Calculated properties

In experiments on PdSi (Pnma), the volume is 14.65 Å³/atom (diffraction).
Task: estimate the MACE-MPA-0 (machine-learned potential) result for PdSi (palladium monosilicide) (P213).
Answer: volume 14.2 Å³ per atom

Task: estimate the r²SCAN result for RuCo3Si8 (R-3m) (-1.2% biaxial strain parallel to (0001)).
Answer: volume 12.9 Å³ per atom

Q: What does SevenNet-0 (machine-learned potential) give for FeI3O9 (P63) (uniaxial strain ∥ [0001]: +2.4%) (remark: not the ground state)?
A: The volume is 15.9 Å³ per atom.

Task: estimate the PBE+D3(BJ) result for ZrTe2 (zirconium ditelluride) (P-3m1) (-0.5% biaxial strain parallel to (0001)).
Answer: volume 27.9 Å³ per atom

In experiments on unstrained Ga2O3 (C2/m), the volume is 10.44 Å³/atom (273 K, diffraction).
Q: What does GFN1-xTB (tight binding) give for β-gallium oxide (-1.5% biaxial strain parallel to (010))?
A: The volume is 11.0 Å³ per atom.

Q: What does optB88-vdW give for CoPtAl2 (Fm-3m)?
A: The volume is 13.3 Å³ per atom.

In experiments on Cu (Fm-3m), the volume is 11.81 Å³/atom (diffraction).
Task: estimate the GFN1-xTB (tight binding) result for fcc copper.
Answer: volume 14.0 Å³ per atom

Task: estimate the PET-MAD-S 1.6 (machine-learned potential) result for Li3Al2 (R-3m).
Answer: volume 16.4 Å³ per atom

As measured, LiNbO3 (R3c) has a volume of 10.62 Å³/atom (300 K, diffraction).
Task: estimate the PET-OMat-S (machine-learned potential) result for LiNbO3 (lithium niobate) (R3m).
Answer: volume 13.0 Å³ per atom

Task: estimate the RPBE result for CuPt-ordered InGaAs2.
Answer: volume 27.5 Å³ per atom

Q: What does SCAN give for L12 Ni3Ge (Pm-3m)?
A: The volume is 10.9 Å³ per atom.

Task: estimate the r²SCAN result for YSc3Al2N6 (C2) (-1% biaxial strain parallel to (001)).
Answer: volume 10.8 Å³ per atom

Q: What does PET-OMat-S (machine-learned potential) give for HfCrN2 (P-6m2)?
A: The volume is 9.9 Å³ per atom.

Q: What does LDA give for SnSi2CO8 (C2)?
A: The volume is 11.3 Å³ per atom.

Measurements on unstrained YTaO4 (P2/c) find a volume of 12.25 Å³/atom (diffraction).
Q: What does PBEsol give for M'-type yttrium tantalate (uniaxial strain ∥ [001]: +2%)?
A: The volume is 12.2 Å³ per atom.

Q: What does PBE give for Li2MgHg (Fm-3m)?
A: The volume is 18.0 Å³ per atom.